Computed values

LDA (VWN) run on tetragonal YCr2Si2 (I4/mmm) finished: magnetic moment per atom = 0.00 μB/atom
LDA run on PdNi4Cu4In3 (P3m1), at 3 GPa finished: density of states within about 0.4 eV of the Fermi energy = 0.521 states/eV per atom
r2SCAN+D3(BJ) run on orthorhombic GeH3Cl (Cmc21), under an applied pressure of 1 GPa finished: electron band mass = 0.53 m_e
PBEsol run on tetragonal Ti4CrMoCo2 (P4/mmm) finished: shear sound speed (polycrystalline) = 3.027 km s⁻¹, Debye temperature ΘD from the average sound velocity = 425.1 K
PBEsol run on W3CrO12 (Cm), at 5 GPa finished: volume = 13.2 Å3/atom
SevenNet-0 (machine-learned potential) run on orthorhombic Pd4NiCuSn2 (Pmmm) finished: volume = 15.6 Å3/atom
r2SCAN run on hexagonal TeS2 (P63/mmc) (remark: doubtful: it includes the strain energy of another functional's geometry) finished: ΔE relative to P212121 = 219.1 meV/atom
MS0 run on tetragonal In2AgSb (P4/mmm) finished: calculated band gap = 0.00 eV
PBEsol run on monoclinic CoNi3Ge2Si2 (Pm) finished: density of states within about 0.2 eV of the Fermi energy = 0.303 states/eV per atom
PET-OMat-S (machine-learned potential) run on tetragonal RuCuCo2Al4 (I4/mmm) finished: volume = 12.5 Å3/atom
PET-OMat-S (machine-learned potential) run on orthorhombic NaC (Immm) finished: volume = 18.1 Å3/atom [observed: volume 18.05 Å³/atom (diffraction)]
PET-OMat-S (machine-learned potential) run on monoclinic MnFe8Pt3 (P2/m) (remark: not the ground state) finished: compression modulus = 122 GPa